Computed values

## YSc2Ga3N6 [#8]
PBEsol results
Ga-site bond length averaged over the 6 nearest neighbours: 2.224 Å

## PtCu2 [Immm]
PBE results
DOS within ~0.2 eV of EF: 0.424 states/eV per atom
average band velocity magnitude at EF: 6.337 10⁵ m/s

## Ti8O13 [#148]
AM05 results
remark: doubtful: the gap is so narrow that the bands may be crossed or inverted
computed lowest direct bandgap: 0.220 eV

## MgNiTi2O6 [R3], at 7.5 GPa
HSE06 results
computed bandgap energy: 4.20 eV

## Co [Fd-3m]
PBE results
DOS within ~0.2 eV of EF: 1.123 states/eV per atom
spin polarization P close to the Fermi level: -73.85 %
modulus of rigidity (Hill average): 81.55 GPa
E_Hill: 213.7 GPa
elastic stiffness coefficient c11: 278.3 GPa
elastic stiffness coefficient c12: 142.4 GPa
expt.: Co (P63/mmc): shear modulus 75 GPa; Co (α): Young's modulus 210 GPa (298 K)

## HFeO2 [P-1], at 6 GPa
PET-OMat-S (machine-learned potential) results
cell volume per atom: 8.8 Å³ per atom
expt.: HFeO2 (Cmc21) at ambient pressure: volume 9.32 Å³/atom (diffraction)

## SnBi [#194]
WC results
remark: doubtful
average band velocity magnitude at EF: 6.874 10⁵ m/s

## AlYO3 [#156]
MACE-MPA-0 (machine-learned potential) results
remark: doubtful: it relaxed to a cell whose proportions differ from the given one's by over 8%
formation energy from the elements: -3.16 eV atom⁻¹
expt.: AlYO3 (perovskite, Pnma): formation enthalpy -1813.4 kJ/mol (298 K)

## ZrSi2N4 [#9]
PBEsol results
Zr-site bond length averaged over the 4 nearest neighbours: 2.104 Å

## PbCdSSe [#160]
HSE06@PBE results
computed lowest direct bandgap: 2.095 eV

## WReTe4 [#187], external pressure of 4 GPa
r2SCAN results
DOS within ~0.2 eV of EF: 0.587 states/eV per atom

## Sc3NiC4 [#71]
PET-OMat-S (machine-learned potential) results
cell volume per atom: 11.3 Å³ per atom

## KMoAsCl2 [#187]
PBE results
cell volume per atom: 27.6 Å³ per atom

## YInAlN3 [#38]
PW91 results
computed bandgap energy: 0.00 eV

## Cd2SnGeO6 [#146], lattice fixed to that of Zn2SnGeO6
HSE06@PBE results
computed bandgap energy: 3.84 eV

## cubic tungsten trioxide, uniaxial [110] strain of -1%
PBEsol results
ρ: 7.032 g/cm^3
mean nearest-neighbour (NN) spacing: 1.898 Å
min. W–1NN distance: 1.897 Å
longest W–neighbour distance in the first coordination sphere: 1.901 Å
⟨ε⊥⟩: 0.344 %
expt.: unstrained WO3 (P21/c): density 7.16 g/cm³

## ordered InSe0.5S0.5, two-dimensional (2D) nanosheet
LDA results
computed lowest direct bandgap: 1.827 eV

## ordered W0.25Mo0.75S2, two-dimensional (2D) nanosheet, +4.5% uniaxial strain along the shortest lattice vector
GLLB-SC results
CBM effective mass: 0.37 mₑ

## Nb3P [#121], external pressure of 5 GPa
PBEsol results
remark: doubtful: the average over energy may be far from the value at the Fermi level itself, and can even change the other way
DOS within ~0.4 eV of EF: 0.824 states/eV per atom

## SrMnP2 [#129]
PBEsol results
remark: not the ground state
cell volume per atom: 18.7 Å³ per atom

## AuAg3Sn4 [#12]
PET-OMat-S (machine-learned potential) results
remark: doubtful: it relaxed to a cell whose proportions differ from the given one's by over 8%
formation energy from the elements: -0.04 eV atom⁻¹

## NaLiSb2Se4 [#25]
PBEsol results
remark: doubtful: the gap is so narrow that the bands may be inverted
CBM effective mass: 0.04 mₑ

## NaAu5 [#191]
PET-OMat-S (machine-learned potential) results
formation energy from the elements: -0.23 eV atom⁻¹

## B2 MgY [Pm-3m], started as CsCl type
WC results
computed bandgap energy: 0.00 eV